{"formula": "alpha-cobalt orthosilicate", "xc": "MS2", "lattice constant a [Å]": 10.248, "lattice constant b [Å]": 5.983, "c [Å]": 4.785, "measured": "a = 10.287, b = 5.989, c = 4.778 Å (55 K, diffraction, on the paper's own axes)"}
{"formula": "cubic rubidium borohydride", "sg": "F-43m", "xc": "r2SCANh", "E_form [eV atom⁻¹]": -0.46, "measured": "RbBH4 (Fm-3m): formation enthalpy -246 kJ/mol (298 K)"}
{"formula": "zinc-blende gallium phosphide", "sg": "F-43m", "xc": "MS2", "calculated E_g^dir [eV]": 2.35, "measured": "smallest direct gap 2.78 eV (zincblende, 300 K, at zone centre)"}
{"formula": "alpha-lithium zinc phosphate", "xc": "r2SCAN+D3", "calculated electronic band gap [eV]": 5.04}
{"formula": "C14 GdRu2", "xc": "vdW-DF2", "volume [Å^3/atom]": 19.5}
{"formula": "cadmium chloride", "sg": "R-3m", "case": "at the r2SCAN+rVV10 geometry", "xc": "HSE", "calculated electronic band gap [eV]": 4.92, "measured": "band gap 6.4 eV (single crystal, near-normal-incidence reflectance)"}
{"formula": "GdAl2", "sg": "Fd-3m", "xc": "PBE0", "spin magnetic moment of Gd [μ_B]": 7.26}
{"formula": "Cs2Sb", "sg": "Pnma", "xc": "r2SCAN, corrected for spin-orbit coupling", "E_form [eV atom⁻¹]": -0.59}
{"formula": "cobalt tantalate", "sg": "P4_2/mnm", "xc": "RPBE", "volume [Å^3/atom]": 12.0, "measured": "volume 11.43 Å³/atom (diffraction)"}
{"formula": "weissbergite (thallium antimony sulfide)", "sg": "P-1", "case": "at the r2SCAN+rVV10 geometry", "xc": "r²SCAN", "remark": "of the electrons alone, at long wavelengths", "n": 3.03, "birefringence Δn": 0.581}
{"formula": "EuGa2Se4", "sg": "Fddd", "xc": "vdW-DF-cx", "lattice constant a [Å]": 12.765, "lattice constant b [Å]": 21.033, "c [Å]": 21.218, "measured": "a = 12.736, b = 21.336, c = 21.579 Å (diffraction, on the paper's own axes)"}
{"formula": "chromium gallium carbide", "sg": "P6_3/mmc", "xc": "revPBE", "lattice constant a [Å]": 2.896, "c [Å]": 12.615, "measured": "a = 2.88, c = 12.61 Å"}